Task: estimate the r²SCAN result for the (302) surface of HgZn2Si3As6 (space group I212121).
Answer: surface energy γ 0.70 J/m^2

Q: What does r2SCAN+rVV10, without spin-orbit coupling, over all directions give for Ga₂S₃ (space group Cmc2₁)?
A: The CBM effective mass is 0.30 m_e.

Task: estimate the r2SCAN+rVV10 result for Au₄Ag₂Pt₃ (space group P3̄m1).
Answer: D_calc 17.97 g/cm^3, decomposition energy (negative if stable) 20 meV/atom, E_coh per atom 4.47 eV per atom and total DOS at the Fermi energy 0.36 per eV per atom

Q: What does r²SCAN give for Cu₃Te₂ (space group P2₁/m)?
A: The mean atomic volume is 19.9 Å3/atom.

Task: estimate the HSE06 result for YPS₄ (space group I4₁/acd).
Answer: theoretical E_g 3.23 eV

Task: estimate the r²SCAN result for MgZnO2 (space group Cm).
Answer: net magnetization 0.00 μ_B/atom

Experimentally, Sb2TeSe2 (R3m) has a volume of 28.79 Å³/atom (diffraction).
Task: estimate the r2SCAN+rVV10 result for Sb₂TeSe₂ (space group R3m).
Answer: mean atomic volume 29.0 Å3/atom

Task: estimate the r2SCAN+rVV10 result for Cd2Al6Te11 (space group P1).
Answer: K_0 32 GPa